First-principles data

- KPt2Ge2 (No. 139): r2SCAN meta-GGA calculated bandgap energy 0.0 eV
- Mg2Te3O8 (No. 15): HSE06 hybrid DFT calculated bandgap energy 4.8 eV
- Ag2ZnSiSeS3 (No. 8): r2SCAN+rVV10 calculated bandgap energy 1.4 eV
- BaGeS3 (No. 14): HSE06 hybrid DFT calculated bandgap energy 3.1 eV
- YCuS2 (P63/mmc): HSE06 hybrid DFT calculated bandgap energy 2.9 eV
- BiWSbO6 (No. 5): HSE06 hybrid DFT calculated bandgap energy 3.0 eV
- ZnIn2SnO6 (No. 146): DD-r2SCANH with spin-orbit coupling calculated bandgap energy 4.0 eV
- rocksalt BaO: HSE06 hybrid DFT calculated bandgap energy 3.3 eV [expt.: band gap = 3.98 eV (NaCl structure, 2 K, direct, at X)]
- Ca7Pb3N2 (Cmmm): r2SCAN meta-GGA calculated bandgap energy 0.0 eV
- Li3AuTl2 (No. 8), nonmagnetic calculation: r2SCAN meta-GGA calculated bandgap energy 0.0 eV
- Pt2Te (No. 194): r2SCAN+rVV10 calculated bandgap energy 0.0 eV
- Ru2Si3 (No. 60): HSE06 hybrid DFT calculated bandgap energy 1.1 eV [expt.: band gap = 1.1 eV (300 K)]
- PbLu2Se4 (No. 62): HSE06 hybrid DFT calculated bandgap energy 2.4 eV
- CdIn2GeN4 (No. 121): HSE06 hybrid DFT calculated bandgap energy 1.2 eV
- zinc-blende GaSb (F-43m): HSE06 hybrid DFT calculated bandgap energy 0.9 eV [expt.: band gap = 0.7 eV (zincblende, 300 K)]
- Hf6PtC4 (No. 63): HSE06 hybrid DFT calculated bandgap energy 0.0 eV
- CdInSbTe (No. 9): r2SCAN+rVV10 calculated bandgap energy 0.5 eV
- NbCoSi (Pnma): r2SCAN meta-GGA calculated bandgap energy 0.0 eV
- Li2B2S5 (No. 63): HSE06 hybrid DFT calculated bandgap energy 3.5 eV
- Ca3WO6 (No. 148): r2SCAN+U calculated bandgap energy 3.9 eV [expt.: Ca3WO6 (P21/c): band gap = 3.6 eV (powder, diffuse reflectance)]
- CaMg14NiO16 (No. 47): r2SCAN+U calculated bandgap energy 4.1 eV
- Ca2ScPt7P3 (No. 119): r2SCAN meta-GGA calculated bandgap energy 0.0 eV
- As10Se3 (No. 166): r2SCAN+D4 calculated bandgap energy 0.0 eV
- scheelite ZrGeO4: HSE06 hybrid DFT calculated bandgap energy 5.8 eV